First-principles data

crystal & symmetry & system & theory & remark & result & experimental value \\
\hline
CaCu5-type YbNi$_{5}$ & - & - & r²SCAN & - & calculated band gap 0.00 eV & - \\
TiW$_{2}$Re & Immm, no. 71 & - & r²SCAN & - & magnetic moment 0.00 μB per atom & - \\
GaNb$_{3}$O$_{9}$(210) & Pmc2$_{1}$, no. 26 & - & r²SCAN & - & surface energy 0.82 J/m² & - \\
Ir$_{2}$Al$_{3}$(110) & Immm, no. 71 & - & RPBE & - & adsorption energy of C by RPBE 2.901 eV; adsorption energy of CH3 by RPBE 0.97 eV; adsorption energy of C less that of CH3 by RPBE 1.93 eV & - \\
hcp Tm & P63/mmc & (0001) surface & r2SCAN+rVV10 & - & work function 3.52 eV & Tm (P63/mmc): work function = 3.1 eV (polycrystal, experimental value quoted from Rare Earth Metals and Alloys) \\
Bi$_{4}$As$_{2}$S$_{3}$ & P-3m1, no. 164 & - & r2SCAN+rVV10 & - & density 7.57 g/cm³; energy above competing phases 60 meV/atom; cohesive energy 3.03 eV/atom & - \\
YBi$_{3}$Ru$_{4}$O$_{14}$ & R-3m, no. 166 & - & r²SCAN & - & bulk modulus 192 GPa & - \\
Cu$_{16}$ScAl$_{15}$Se$_{24}$S$_{8}$ & P1, no. 1 & - & B3LYP & - & magnetic moment 0.00 μB per atom & - \\
BiScS$_{2}$ & P2$_{1}$/m, no. 11 & - & r2SCAN+rVV10 & - & volume 24.6 Å³ per atom & - \\
CeHf$_{3}$O$_{8}$ & P1, no. 1 & - & r²SCAN & - & bulk modulus 211 GPa & - \\
yttrium orthoaluminate & P6$_{3}$cm, no. 185 & - & an estimate of Ce³⁺'s light (PBEsol ΔSCF and a learned potential's force constants) & - & estimated Stokes shift of Ce³⁺ 0.13 eV; estimated width of each of Ce³⁺'s two emission bands at 300 K 152 meV & - \\
ZrNBr & Pmmn & - & HSE & - & calculated band gap 2.88 eV & - \\
Y$_{31}$NbAg$_{32}$ & Im-3m, no. 229 & - & r²SCAN & - & bulk modulus 73 GPa & - \\
ScTi5N6 & C2/m & (10-1) surface & r2SCAN+rVV10 & - & surface energy 1.77 J/m² & - \\
Hg$_{3}$BeS$_{4}$ & I-42m, no. 121 & - & HSE & - & calculated least direct gap 1.41 eV; calculated band gap with spin-orbit coupling 1.41 eV & - \\
Co$_{2}$ZrAl & Fm-3m, no. 225 & - & r2SCAN+rVV10 & - & surface energy of the lowest termination of the easiest face 2.48 J/m² & - \\
monoclinic zirconia & - & - & r2SCAN+U (on a learned potential's structures, which DFT didn't relax again where its forces were small, with any size correction from that potential's own relaxations) & here with no correction for the supercell's size & migration barrier for O by vacancies along the easiest path 0.75 eV & - \\
HgTl$_{2}$ & I4/mmm, no. 139 & - & r2SCAN+rVV10 & - & volume 27.6 Å³ per atom & - \\
Ta$_{11}$Cr$_{4}$ & P4$_{2}$/mnm, no. 136 & - & r²SCAN & - & formation energy 0.06 eV per atom & - \\
langasite-type La$_{3}$Ga$_{5}$SnO$_{14}$ & - & ion: Bi3+ & r2SCAN with spin-orbit coupling, ΔSCF scaled to measurement & - & energy of Bi³⁺'s A band in absorption 4.284 eV; energy of Bi³⁺'s emission 3.46 eV & - \\
CaNiO$_{3}$ & P6$_{3}$22, no. 182 & - & r2SCAN+U & - & density 4.00 g/cm³; energy above competing phases 11 meV/atom & - \\
Bi15InV16O64 & I-4m2 & - & HSE & - & calculated band gap 3.72 eV & - \\
CuPS(100) & Pnma, no. 62 & - & r²SCAN & - & surface energy 0.47 J/m² & - \\
La2Ni9Al & Cmmm & (100) surface & r²SCAN & - & surface energy 1.79 J/m² & - \\
Zn$_{3}$BeS$_{4}$ & R3m, no. 160 & - & r²SCAN & - & calculated least direct gap 3.17 eV & - \\
Ho$_{3}$CrO$_{6}$ & R-3, no. 148 & - & r2SCAN+rVV10 & 4f moments left out; the magnetic order is undecided & largest atomic moment 2.48 μB; magnetisation 0.00 T; lead of parallel spins over the best other order 0.0 meV per magnetic atom & - \\
Y$_{2}$CuGe & Amm2, no. 38 & - & r2SCAN+rVV10, for its lowest face & - & surface energy 1.03 J/m²; work function 2.90 eV & - \\
NaAlSe$_{2}$ & I4/mcm, no. 140 & - & HSE & - & calculated least direct gap 3.50 eV; calculated band gap with spin-orbit coupling 3.21 eV & - \\
MoSi2-type Ti$_{2}$Pd & - & - & r²SCAN & - & density 7.03 g/cm³; energy above competing phases -31 meV/atom; cohesive energy 4.94 eV/atom; states at Fermi level 0.58 per eV per atom & - \\
LiSn$_{2}$As$_{3}$ & Cc, no. 9 & - & r²SCAN & - & formation energy -0.27 eV per atom & - \\
Y$_{3}$Bi$_{2}$Se & P-3m1, no. 164 & - & r2SCAN+rVV10 & - & bulk modulus 67 GPa & - \\
HfTi$_{7}$(CO$_{3}$)$_{16}$ & P-1, no. 2 & - & r2SCANh & - & magnetic moment 0.00 μB per atom & - \\